CdSb (cadmium antimonide) in No. 61 | PBE+D3 | K_0: 46 GPa
Bi3O4Cl in C2/c | vdW-DF-cx | formation enthalpy: -1.35 eV per atom
C15 Co2Hf in No. 227 | revPBE | volume per atom: 13.9 Å³/atom; vs measured: volume 13.68 Å³/atom (diffraction)
orthorhombic dicobalt silicide | r2SCAN+D3 | Co spin magnetic moment m_s: 1.05 Bohr magnetons
CaZn2N2 (calcium zinc nitride) in No. 164 | r2SCAN+rVV10 | a: 3.430 Å | c-axis lattice parameter: 5.954 Å; vs measured: a = 3.464, c = 6.01 Å (powder X-ray diffraction)
body-centered cubic silver(I) phosphate | DFT-r2SCAN | formation enthalpy: -1.19 eV per atom; vs measured: formation enthalpy -988.31 kJ/mol
B2 cobalt aluminide in No. 221 | revPBE | shear modulus of a randomly oriented polycrystal: 115 GPa | Young's modulus of a randomly oriented polycrystal: 282 GPa | Poisson's ratio (polycrystalline average): 0.228 | elastic constant C11: 290 GPa | elastic constant C12: 114 GPa | elastic constant C13: 114 GPa; vs measured: Young's modulus 294 GPa (B2)
La2O2(SO4) (lanthanum oxysulfate) in No. 15 | PBE+D3 | longitudinal sound speed c_l: 5.43 km s⁻¹ | shear wave velocity: 2.72 km s⁻¹ | Debye temperature θ_D: 378 K; vs measured: Debye temperature 360 K (powder, calorimetric, common value for Y, La and Eu compounds, +/-50 K, heat-pulse calorimetry)
Tl2CdSnSe4 (thallium cadmium tin selenide) in No. 121 | LAK | a: 8.405 Å | c-axis lattice parameter: 7.093 Å; vs measured: a = 8.049, c = 6.857 Å (polycrystal, powder X-ray diffraction)
FePb4S14Sb6 in No. 14 | revPBE (remark: it relaxed far from the starting structure) | volume per atom: 28.2 Å³/atom; vs measured: volume 24.14 Å³/atom (diffraction)
fcc Ca in Fm-3m | vdW-DF-cx | K_0: 17 GPa; vs measured: bulk modulus 17.2 GPa (fcc, 298 K, annealed)
CeRu4Sb12 (cerium ruthenium antimonide) in No. 204 | optB86b-vdW | K_0: 100 GPa; vs measured: bulk modulus 96.6 GPa (filled skutterudite, single crystal, 4.2 K, ultrasonic phase comparison)
Na (sodium) in No. 229 | BEEF-vdW | a: 4.195 Å; vs measured: a = 4.291 Å (bcc)
Ag2KS3Sb in No. 2 | revPBE+D3 | formation enthalpy: -0.46 eV per atom
olivine lithium ferrophosphate | PBE+D3 (remark: D3 may have made this false) | volume per atom: 10.4 Å³/atom; vs measured: volume 10.41 Å³/atom (293 K, diffraction)
rhombohedral praseodymium aluminate | PBE+D3 | elastic constant C33: 401 GPa | elastic constant C44: 121 GPa | elastic constant C66: 109 GPa
La-V-Al compound LaV2Al20 in No. 227 | MS2 | a: 14.486 Å; vs measured: a = 14.622 Å (CeCr2Al20-type cubic, powder, 300 K, X-ray diffraction)
L12 LaPd3 | BEEF-vdW | volume per atom: 19.5 Å³/atom; vs measured: volume 18.85 Å³/atom (diffraction)
Dy4GaSbS9 in Aea2 | PBE0 (remark: 4f levels left out) | calculated energy gap: 3.83 eV; vs measured: band gap 2.58 eV (orthorhombic)
Tl2Te3 (dithallium tritelluride) in No. 9 | DFT-PBE | formation enthalpy: -0.17 eV per atom; vs measured: Tl2Te3 (C2/c): formation enthalpy -90.2 kJ/mol (at 298 K, by electromotive force measurements)
anti-La2O3-type Mg3Sb2 | HSEsol | volume per atom: 25.6 Å³/atom; vs measured: volume 26.18 Å³/atom (diffraction)
AlB2-type titanium diboride | vdW-DF3-opt2 | elastic constant C33: 457 GPa | elastic constant C44: 266 GPa | elastic constant C66: 293 GPa; vs measured: C33 440 GPa (single crystal), C44 250 GPa (single crystal), C66 302.7 GPa (resonant ultrasound spectroscopy)
spinel cadmium chromium selenide | r2SCAN+D3 (remark: D3 may have made this false) | a: 10.743 Å; vs measured: a = 10.721 Å (spinel)
CrSb2 (chromium diantimonide) in No. 58 | vdW-DF3-opt2 (remark: in its own antiferromagnetic order) | magnetic moment: 0.00 μB per atom; vs measured: CrSb2 (I4/mcm): saturation moment per atom 0.4 μB (saturation moment)
B2 rhodium aluminide | r2SCAN0 | formation enthalpy: -1.50 eV per atom; vs measured: formation enthalpy -212.7 kJ/mol, or -1.102 eV/atom (powder, direct synthesis calorimetry)
L12 FeNi3 | PBE0 | volume per atom: 11.2 Å³/atom; vs measured: volume 11.14 Å³/atom (diffraction)
AlCTi2 MAX phase | r2SCAN+rVV10 | longitudinal sound speed c_l: 8.83 km s⁻¹ | shear wave velocity: 5.55 km s⁻¹ | Debye temperature θ_D: 759 K; vs measured: longitudinal speed of sound 8500 m/s, or 8.5 km/s (211 MAX phase), transverse speed of sound 5.3 km/s (by ultrasonic pulse echo, on a polycrystal), Debye temperature 746 K (211 MAX phase, calorimetric)
half-Heusler CoSnTi | revPBE+D3 | a: 5.858 Å; vs measured: a = 5.997 Å (C1_b half-Heusler, 298 K)
cubic strontium fluoride, on the r2SCAN structure | G0W0 from r2SCAN, plus r2SCAN's shift by spin-orbit coupling | calculated energy gap: 11.08 eV
delafossite palladium cobaltate | MS2 | shear modulus of a randomly oriented polycrystal: 102 GPa | Young's modulus of a randomly oriented polycrystal: 266 GPa | Poisson's ratio (polycrystalline average): 0.308 | elastic constant C11: 354 GPa | elastic constant C12: 128 GPa | elastic constant C13: 140 GPa
spinel LiO4Ti2 | vdW-DF3-opt2 | volume per atom: 10.5 Å³/atom; vs measured: volume 10.55 Å³/atom (diffraction)
rock-salt rubidium chloride | B3LYP | high-frequency dielectric constant: 2.16; vs measured: electronic permittivity 2.19